{"formula": "AlGaAsSb", "sg": "R3m, #160", "xc": "PET-OMat-S (machine-learned potential)", "atomic volume [Å^3/atom]": 26.7}
{"formula": "GeSi3O8", "sg": "P2/m, #10", "case": "biaxially strained by -1% in the (001) plane", "xc": "PET-OMat-S (machine-learned potential)", "atomic volume [Å^3/atom]": 8.4}
{"formula": "AlB5P6", "sg": "Amm2, #38", "case": "under 3 GPa pressure", "xc": "r2SCAN+rVV10", "atomic volume [Å^3/atom]": 15.9}
{"formula": "AgPrH2", "sg": "P-3m1", "case": "at 1.5 GPa", "xc": "rev-vdW-DF2+U", "atomic volume [Å^3/atom]": 19.1}
{"formula": "TlSbO3", "sg": "R-3, #148", "xc": "DFT (r2SCAN)", "atomic volume [Å^3/atom]": 18.1, "experiment": "TlSbO3 (P6322): volume 17.40 Å³/atom (diffraction)"}
{"formula": "hcp metallic silver", "xc": "DFT-PBEsol", "atomic volume [Å^3/atom]": 16.7, "experiment": "volume 17.81 Å³/atom (diffraction)"}
{"formula": "Rb4TiPtBr12", "sg": "P-3m1", "case": "-1.6% biaxial strain in the (0001) plane", "xc": "DFT-PBEsol", "atomic volume [Å^3/atom]": 31.2}
{"formula": "Pb2LiCsCl6", "sg": "P4/mmm, #123", "case": "under 4.5 GPa pressure", "xc": "DFT (LDA)", "atomic volume [Å^3/atom]": 28.7}
{"formula": "9R elemental lithium", "sg": "R-3m, #166", "xc": "BLYP", "atomic volume [Å^3/atom]": 19.5, "experiment": "volume 21.06 Å³/atom (20 K, diffraction)"}
{"formula": "HfGeSi2O8", "sg": "I-4m2, #119", "case": "biaxially strained by +0.8% in the (001) plane", "xc": "DFT-PBE", "atomic volume [Å^3/atom]": 10.5}
{"formula": "InGaTe2", "sg": "P63mc", "xc": "PBE+D3(BJ)", "atomic volume [Å^3/atom]": 32.8}
{"formula": "Ga4P3As", "sg": "Cm, #8", "xc": "DFT-PBE", "atomic volume [Å^3/atom]": 21.6}
{"formula": "WSiC2", "sg": "Cm", "case": "-0.8% biaxial strain in the (001) plane", "xc": "DFT (r2SCAN)", "atomic volume [Å^3/atom]": 11.5}
{"formula": "Ni2PdPt", "sg": "C2/m, #12", "xc": "DFT-PBEsol", "atomic volume [Å^3/atom]": 12.8}
{"formula": "YLaTe3", "sg": "P3m1, #156", "xc": "MACE-MPA-0 (machine-learned potential)", "atomic volume [Å^3/atom]": 35.7}
{"formula": "AlScN2", "sg": "P-6m2, #187", "xc": "DFT (LDA)", "atomic volume [Å^3/atom]": 11.3}